B2 ZrRu (space group Pm3̄m, No. 221) by optB86b-vdW -> ΔH_f -0.66 eV per atom [experimental value: formation enthalpy = -137 kJ/mol (calorimetry)]
beta-Na₂S₂ by optB88-vdW -> a-axis length 4.456 angstrom, unit-cell parameter c 10.200 angstrom [experimental value: a = 4.494, c = 10.228 Å (X-ray rotation and powder photographs)]
Ba₂BiInS₅ (space group Cmc2₁, No. 36) by GGA-PBE -> atomic volume 28.1 Å^3/atom [experimental value: volume = 27.36 Å³/atom (293 K, diffraction)]
magnesiochromite (MgCr₂O₄) by LAK -> site-resolved spin magnetic moment of Cr 2.46 Bohr magnetons [experimental value: ordered moment = 2.2 μB (spinel, for Cr)]
Ca4PrO(BO3)3 (space group Cm) by r2SCAN+rVV10 -> a-axis length 8.112 angstrom, unit-cell parameter b 15.944 angstrom, unit-cell parameter c 3.604 angstrom, lattice angle β 101.37 ° [experimental value: a = 8.135, b = 16.067, c = 3.602 Å (295 K, powder XRD, on the paper's own axes)]
CdMoTeO₆ (space group P4̄2₁m, No. 113) by optB86b-vdW -> ΔH_f -1.63 eV per atom
cubic Fe₃O₄ by vdW-DF3-opt2 -> a-axis length 8.314 angstrom [experimental value: a = 8.394 Å (magnetite, inverse spinel, Fe:O ratio 0.750)]
B2 NiAl by revPBE+D3 -> atomic volume 11.5 Å^3/atom [experimental value: volume = 11.96 Å³/atom (diffraction)]
C14 YOs₂ (space group P6₃/mmc, No. 194) by HSE06+D3 -> atomic volume 17.1 Å^3/atom
stephanite (Ag₅SbS₄) by r2SCAN+D4 -> ΔH_f -0.18 eV per atom
rock-salt CrN (space group Fm-3m) by AM05 -> K_0 279 GPa [experimental value: bulk modulus = 257 GPa (powder, 300 K, synchrotron X-ray diffraction in a large-volume press)]
Nb₂AlC MAX phase (space group P6₃/mmc, No. 194) by revPBE -> ΔH_f -0.53 eV per atom